LDA run on Li2CsSb [No. 166] finished: volume = 29.8 Å³ per atom
PBEsol run on ordered Ir3Si0.5Ge0.5 [No. 121], uniaxial strain ∥ [001]: +1.5% finished: volume = 13.9 Å³ per atom
r2SCAN run on AgLi4Cl5 [No. 160], uniaxial strain ∥ [1-100]: -1% finished: volume = 21.5 Å³ per atom
SG4 run on Zn3CuAgLa [No. 38] finished: volume = 17.6 Å³ per atom
PBEsol run on ordered Mg0.2Cd0.8Se0.4Te0.6 [No. 160], at a pressure of 4 GPa finished: volume = 29.2 Å³ per atom
HSE06 run on Pb4CdTe5 [I4/m] finished: volume = 33.3 Å³ per atom
HSE06 run on mercuric telluride [No. 154], +2% equibiaxial strain in (11-20) finished: volume = 34.4 Å³ per atom [experiment: unstrained HgTe (F-43m): volume = 33.85 Å³/atom (diffraction)]
PBEsol run on Au2NiMo [No. 99] finished: volume = 14.8 Å³ per atom
PBEsol run on ZnAl2S4 [P-42m] finished: volume = 20.1 Å³ per atom [experiment: ZnAl2S4 (Fd-3m): volume = 17.88 Å³/atom (diffraction)]
r2SCAN run on palmierite-type Nb2Ba3O8, -1.6% equibiaxial strain in (0001) finished: volume = 17.1 Å³ per atom [experiment: unstrained Nb2Ba3O8 (R-3m): volume = 17.29 Å³/atom (diffraction)]
MS1 run on TiMg6O8 [No. 225], uniaxial strain ∥ [001]: -1.5% finished: volume = 10.0 Å³ per atom
PET-OMat-S (machine-learned potential) run on CuAuCs4As2 [No. 12] finished: volume = 37.2 Å³ per atom
r2SCAN run on NaScTe2 [No. 113] finished: volume = 29.1 Å³ per atom
PBEsol run on Cu4CaSb2 [No. 166] finished: volume = 17.8 Å³ per atom
PBEsol run on Cu2Rh [No. 139] finished: volume = 12.2 Å³ per atom
PBEsol run on Hg4CsP2As [No. 123] finished: volume = 26.0 Å³ per atom